{"formula": "LiNaH2", "sg": "P4/mmm", "xc": "MS2", "ΔH_mix relative to LiH (Fm-3m) and NaH (Fm-3m) [meV/atom]": 65.85}
{"formula": "InScN2", "sg": "P4/mmm", "case": "superlattice with a 1 + 1 repeat", "xc": "PET-OMat-S (machine-learned potential)", "Hill-averaged shear modulus GH [GPa]": 111.2, "isotropic Young's modulus in the Voigt–Reuss–Hill (VRH) scheme [GPa]": 275.9, "Poisson's ratio νH in the Hill approximation": 0.240, "polycrystalline longitudinal sound velocity [km/s]": 7.173, "aggregate shear-wave velocity VS [km/s]": 4.193, "Debye characteristic temperature from elastic data [K]": 599.3}
{"formula": "fluorite-type PtGa2", "sg": "Fm-3m", "xc": "DFT (LDA)", "atomic volume [Å3/atom]": 17.1, "expt.": "volume 17.21 Å³/atom (diffraction)"}
{"formula": "3C-SiC", "case": "+3% biaxial strain in (110), no Poisson relaxation", "xc": "GW (G0W0@PBEsol)", "theoretical minimum direct band gap [eV]": 5.192, "expt.": "unstrained SiC (cubic, F-43m): smallest direct gap 6.0 eV (300 K)"}